Simulation summary

Cd2Zn2SSe3 in Amm2 | RS-DDH | calculated largest E_g near the Fermi energy 1.937 eV | calculated energy separation between the highest filled and lowest empty states 1.937 eV
Mg2Cd2ZnTe5 in I-4m2, neutral v_Te (next to 4 Cd), 50-atom supercell | vdW-DF-C09 | calculated largest E_g near the Fermi energy 1.519 eV | calculated energy separation between the highest filled and lowest empty states 1.519 eV
scheelite VScO4, Na substituting for Sc, 1 in every 4 substituted | evGW0@r2SCAN | calculated largest E_g near the Fermi energy 2.304 eV | calculated energy separation between the highest filled and lowest empty states 1.567 eV; vs experiment: undoped VScO4 (I41/amd): optical gap 3.49 eV (77 K, lowest band of the luminescence excitation spectrum)
In2Al2As3Sb in Pmm2, Te_As (site 3 of 3), 1/12 substitution | HSE06 | calculated largest E_g near the Fermi energy 0.732 eV | calculated energy separation between the highest filled and lowest empty states 0.000 eV
Mo5S3Se7 in Cm, Te substituting for S (site 2 of 3), 11.1% Te | mBEEF | calculated largest E_g near the Fermi energy 1.130 eV | calculated energy separation between the highest filled and lowest empty states 1.130 eV
Cd3ZnO4 in Pmn21 | LC-ωPBE | calculated largest E_g near the Fermi energy 6.459 eV | calculated energy separation between the highest filled and lowest empty states 6.459 eV; vs experiment: Cd3ZnO4 (alloy, Fm-3m): optical gap 2.8 eV
NiTe2V2O10 in P-1 | r2SCANh | calculated largest E_g near the Fermi energy 2.226 eV | calculated energy separation between the highest filled and lowest empty states 2.226 eV | largest local magnetic moment (spin contribution) 1.680 μB
Cd4HgZnTe6 in Cm, neutral Te vacancy (site 1 of 6), 36-atom cell | r2SCAN+D3(BJ)-ATM | calculated largest E_g near the Fermi energy 1.101 eV | calculated energy separation between the highest filled and lowest empty states 1.101 eV